DFT (r2SCAN) predicts that the (113) surface of Ti2Si3 [Fmmm] has a work function of 4.37 eV.

DFT (r2SCAN) gives Ti3TcZn2 [P4/mmm] a volume of 15.3 Å³ per atom.

r2SCAN+rVV10 gives RhSb2 [P21/c] a density of 8.73 g/cm³, an energy above competing phases of -42 meV/atom and a cohesive energy of 4.28 eV/atom. In experiments on it, the density is 8.89 g/cm³ (X-ray density).

DFT (r2SCAN) gives triclinic Lu₁₆Bi₁₅AuO₄₈ [P1] (non-spin-polarized) a calculated band gap of 1.87 eV.

r2SCAN+rVV10 predicts that MgHgSe2 [I-42d] has a density of 5.79 g/cm³, an energy above competing phases of 36 meV/atom and a cohesive energy of 2.82 eV/atom.

hybrid DFT (HSE06) gives Ge4Se9 [Pca21] a calculated band gap of 2.28 eV.

DFT (r2SCAN) predicts that a SrI2-type calcium chloride(100) slab has a surface energy of 0.31 J/m².

DFT (r2SCAN) gives hexagonal Sc₃Ir₂In₃ [P6̄2m] an elongation of the equilibrium shape of 1, a flatness of the equilibrium shape of 1.049, a share of the equilibrium shape on its main form of face of 54 %, a mean surface energy of the equilibrium shape of 1.28 J/m², a formation energy of a 5 nm particle of -0.555 eV per atom and a sphericity of the equilibrium shape of 0.95.

DFT (r2SCAN) predicts that a trigonal Mg₅NbRh₆(011̄2) slab [P3̄m1] has a work function of 4.04 eV.

r2SCAN+rVV10 gives monoclinic Ag₂HgSiTe₂Se₂ [C2] a density of 6.44 g/cm³, an energy above competing phases of 67 meV/atom and a cohesive energy of 2.98 eV/atom.

r2SCAN+U predicts that orthorhombic lithium manganese(III) oxide (LiMnO₂) [Pmmn] has a volume of 9.2 Å³ per atom. When it is measured, the volume is 9.24 Å³/atom (diffraction).

B3LYP predicts that monoclinic Pb₇Ti₁₆O₄₆(CO₂) [C2/m] has a formation energy of -2.48 eV per atom.

DFT (r2SCAN) predicts that hexagonal YPtAs [P6₃/mmc] has a density of 9.84 g/cm³, an energy above competing phases of -28 meV/atom, a cohesive energy of 5.60 eV/atom and a states at Fermi level of 0.23 per eV per atom.

vdW-DF-cx predicts that Ca18Ga18TeSe17S27 [P3m1] has a net magnetic moment of 0.00 μB per atom.

DFT (r2SCAN) predicts that alpha-quartz SiO2 [P3221] has a volume of 12.6 Å³ per atom. In the lab, it shows a volume of 12.54 Å³/atom (diffraction).

DFT (r2SCAN) gives orthorhombic Nb₃GeC [Cmcm] a shear modulus of 110 GPa and a Young's modulus of 284 GPa.

DFT (r2SCAN) predicts that orthorhombic Ba₂CdO₃ [Immm] has a shear modulus of 34 GPa and a Young's modulus of 89 GPa.

DFT (r2SCAN) gives tetragonal Zr₃Tc₂Al [P4/mmm] a net magnetic moment of 0.00 μB per atom.

DFT (r2SCAN) gives monoclinic magnesium tungstate a volume of 10.9 Å³ per atom. In experiments on MgWO4 (P2/c), the volume is 10.98 Å³/atom (diffraction).

the study of a defect (r2SCAN, along one configuration coordinate) gives a nickel dopant on a silicon site (Ni_Si) in monoclinic Cu₂ZnSiTe₃S [Cm] a width of the defect's emission band at half its height, at 300 K of 0.12 eV.

DFT (r2SCAN) predicts that an AlB2-type tantalum diboride(101̄1) slab [P6/mmm] (remark: on (10−11), next to B and Ta) has a barrier to splitting adsorbed H2 in r2SCAN of 0.41 eV, a barrier to splitting gaseous H2 in r2SCAN of 0.061 eV, an energy of H2's fragments side by side in r2SCAN of -0.21 eV and a transition-state energy for splitting H2 in r2SCAN of 0.06 eV.

r2SCAN+rVV10 gives the (311) surface of Cs4Au [Cmmm] a surface energy of 0.12 J/m².

r2SCAN+rVV10 gives the (10-11) surface of YPt2Sn [P63/mmc] a surface energy of 1.67 J/m².

DFT (r2SCAN) predicts that the (001) surface of NbSn2 [Fddd] has a surface energy of 1.06 J/m².

HSEsol gives monoclinic Be₈Si₈Sb₁₅Te [C2] a volume of 23.9 Å³ per atom.

DFT (r2SCAN) predicts that tetragonal HfNi₂Al₅ [I4/mmm] has a formation energy of -0.58 eV per atom.

DFT (r2SCAN) gives orthorhombic Ba₂ZnGe₃ [Fmmm] a volume of 27.4 Å³ per atom.

DFT (r2SCAN) gives the (110) surface of Ti2MoZn [P4/mmm] a work function of 4.49 eV.

DFT (r2SCAN) gives Y5Bi3 [Pnma] a density of 7.50 g/cm³, an energy above competing phases of -8 meV/atom, a cohesive energy of 4.30 eV/atom and a states at Fermi level of 0.43 per eV per atom.

DFT (r2SCAN) gives Ag8Cu8Hg8Ge7VS32 [I-4] a density of 5.53 g/cm³, an energy above competing phases of 18 meV/atom and a cohesive energy of 3.23 eV/atom.

DFT (r2SCAN) predicts that Mg15Al [P-6m2] has a shear modulus of 23 GPa and a Young's modulus of 59 GPa.

r2SCAN+rVV10 predicts that a hexagonal Ni₂SbTe₂(0001) slab [P6₃/mmc] (non-spin-polarized) has a surface energy of 0.24 J/m².